Computed values

formula & space group & system & theory & remark & result & observed \\
\hline
β-lutetium disilicate & - & - & PBE & without LO-TO splitting & highest optical phonon frequency at Γ 1061 cm^-1 & - \\
hydrogen (H) & P63/mmc & - & PBE0 & - & calculated energy band gap 10.90 eV & H2 (solid, P63/mmc): band gap 15.0 eV (solid molecular hydrogen) \\
Ge5Si3 & Pm & - & PBE & doubtful: it includes the strain energy of another functional's geometry & formation energy per atom 0.05 eV atom⁻¹ & - \\
V7FeAg4O16 & Pm & - & r2SCAN & - & maximum local spin moment 4.090 μB & - \\
In2GaBSb4 & R3m & - & PBE & - & cell volume per atom 30.2 Å³ per atom & - \\
FePb2TaO6 & Fm-3m & on the lattice of ScPb2TaO6 & PBE & doubtful & m_e* 0.96 mₑ & - \\
K3SbTe4 & R3m & on the lattice of K3SbSe4 & PBE & - & average distance from each atom to its closest neighbor 2.981 Å; mean first-shell distance at the Te site 2.767 Å & - \\
Mg2CdZnO4 & Pm & +1.12% shear strain between [001] and [010] & r2SCAN & doubtful & orientationally averaged effective hole mass (harmonic average) 0.886 mₑ & - \\
TiTaWCo9 & P4mm & - & SevenNet-0 (machine-learned potential) & - & bulk elastic modulus 210 GPa & - \\
tin(IV) oxide (SnO2) & Pca21 & on the lattice of ZrO2 & HSE06@PBE & - & calculated E_g^dir 3.101 eV & SnO2 (P42/mnm): band gap 3.6 eV (n-type) \\
WSSe & - & 2D sheet, +2% biaxial strain in its plane & RPBE & - & calculated energy band gap 1.12 eV & - \\
Ga5As3Sb2 & R3m & - & PBE & - & cell volume per atom 26.2 Å³ per atom & - \\
tripotassium arsenide (K3As) & Fm-3m & - & WC & - & calculated E_g^dir 0.725 eV & - \\
CrMoN3F3 & Cm & - & PBEsol & - & density 3.612 g/cc; average distance from each atom to its closest neighbor 1.760 Å; lattice parameter a 7.502 Å; unit-cell parameter b 7.718 Å; unit-cell parameter c 3.924 Å; conventional unit cell angle β 91.90 deg & - \\
Fe5Pt3Ni4 & Pm & +1.2% biaxial strain in the (001) plane & PBEsol & - & DOS near E_F (about ±0.4 eV) 0.994 states/eV per atom; DOS spin polarization near E_F -38.03 %; maximum local spin moment 2.847 μB; total energy per atom referenced to zero strain 4.172 meV/atom; ⟨σ_∥⟩ (tension positive) 4.504 GPa & - \\
HfZrN2 & P-6m2 & +3.6% uniaxial strain along [0001] & PBE & - & lattice parameter a 3.151 Å; unit-cell parameter c 5.667 Å; density 10.14 g/cc; average distance from each atom to its closest neighbor 2.297 Å; distance from nitrogen to the closest atom in its first coordination shell 2.289 Å; d_max from N to its first coordination shell 2.324 Å & - \\
bulk Janus 3R-MoSSe & - & +1% uniaxial strain along [11-20] & GFN1-xTB (tight binding) & - & calculated energy band gap 0.99 eV & MoSSe (P3m1): optical gap 1.68 eV (film, 1 layer, photoluminescence) \\
TiNb3Li4 & Im-3m & -3% biaxial strain in the (111) plane & r2SCAN & - & cell volume per atom 14.8 Å³ per atom & - \\
GaAlSb2 & Pm & +1.6% uniaxial strain along [010] & PBEsol & - & total energy per atom referenced to zero strain 1.753 meV/atom; σ (uniaxial, tension positive) 1.230 GPa & - \\
SbGaSe2Te & - & 2D sheet, -0.5% biaxial strain in its plane & PBEsol & doubtful & ionization energy 4.37 eV & - \\
h-BN & P63/mmc & - & LDA & - & calculated E_g^dir 3.392 eV & BN (hexagonal (layered), P63/mmc): smallest direct gap 6.42 eV (film, 300 K, photocurrent excitation spectroscopy) \\
InLiO & P4/mmm & - & LDA & doubtful: it includes the strain energy of another functional's geometry & formation energy per atom -1.33 eV atom⁻¹ & - \\
antiperovskite Fe3RhN & - & -0.5% biaxial strain in the (001) plane & MACE-MPA-0 (machine-learned potential) & - & cell volume per atom 11.4 Å³ per atom & - \\
MnFePtNi & P4mm & +1.5% biaxial strain in the (100) plane & LDA & - & DOS near E_F (about ±0.4 eV) 0.997 states/eV per atom; maximum local spin moment 2.911 μB; total energy per atom referenced to zero strain 7.345 meV/atom; ⟨σ_∥⟩ (tension positive) 6.539 GPa & - \\
Cu2InAlO4 & P-3m1 & - & SevenNet-0 (machine-learned potential) & - & cell volume per atom 12.2 Å³ per atom & - \\
plumbous oxide (PbO) & - & 2D sheet, on the lattice of SnO & r2SCAN & - & ionization energy 5.13 eV & - \\
In5BN6 & Pmm2 & - & B3LYP & - & calculated E_g^dir 0.895 eV & - \\
Tl3SbTe3 & R3m & +3% shear strain between [1-100] and [0001] & PET-MAD-S 1.6 (machine-learned potential) & - & total energy per atom referenced to zero strain 0.502 meV/atom; shearing stress 0.143 GPa & - \\
Mn3NiCu2Al6 & P2/m & at 4.5 GPa & PBE & - & d_max from Cu to its first coordination shell 2.800 Å; relative volume variation -3.212 % & - \\
cubic Laves phase NaPt2 & - & at 2.5 GPa & optB88-vdW & - & DOS near E_F (about ±0.2 eV) 0.398 states/eV per atom & - \\
SnGeC14 & P-42m & - & PBE & - & lowest optical-branch frequency at the BZ center (negative for an imaginary mode) 197.4 cm^-1 & - \\
Hf3Ti2N5 & R-3m & +2% uniaxial strain along [0001], other dimensions held & PBE & - & calculated energy band gap 0.00 eV & - \\